First-principles data

Crystal  Symmetry  System  measured  Method  Remark  Result
aluminum(III) oxide (Al2O3)  P63/mmc, hexagonal  -  Al2O3 (R-3c): thermal conductivity 37.7 W/(m K) (in the basal plane, 295 K, lock-in micro-thermography); Al2O3 (phase not stated): thermal conductivity 36 W/(m K) (listed as alumina); Al2O3 (sapphire, R-3c): thermal conductivity 0.4 W/(cm K) (single crystal, along c, 300 K)  PET-OMat-S (machine-learned potential)  -  direction-averaged lattice contribution to the thermal conductivity at 300 K 12.84 W/m-K; κ_lat ⊥ c at 300 K 12.73 W/m-K; lattice thermal conductivity parallel to c (300 K) 13.06 W/m-K; isotropic average of the lattice thermal conductivity tensor at 300 K in the absence of isotopic disorder 12.85 W/m-K
W3Ta  Immm, orthorhombic  -  -  LDA (VWN)+SOC  -  near-Fermi-level density of states (DOS, window half-width ≈ 0.2 eV) 0.379 states/eV per atom; mean carrier speed at the Fermi energy 7.458 10⁵ m/s
Ba2SH2  P-3m1, trigonal  external pressure of 3 GPa  -  PBEsol  -  lowest optical phonon frequency at Γ (imaginary shown as negative) 78.83 cm⁻¹; direction-averaged optical dielectric constant 4.597; directionally averaged long-wavelength refractive index 2.144; extraordinary minus ordinary refractive index 0.015
TcRb2CsO4  I-4, tetragonal  -  -  LDA  doubtful: it relaxed to a cell whose proportions differ from the given one's by over 8%  average electron effective mass 1.29 m_0
TaMoVO6  P42nm, tetragonal  -  -  MACE-MPA-0 (machine-learned potential)  not the ground state  lowest optical phonon frequency at Γ (imaginary shown as negative) 75.20 cm⁻¹
ScInO2  R-3m, rhombohedral  -  -  r2SCAN-L  -  mean atomic volume 15 Å^3/atom
ZnMg2O3  Immm, orthorhombic  external pressure of 2 GPa  -  HSE06  -  theoretical energy band gap 4.8 eV
Ca2SrAs2  P-3m1, trigonal  -  -  mBEEF  -  average electron effective mass 0.77 m_0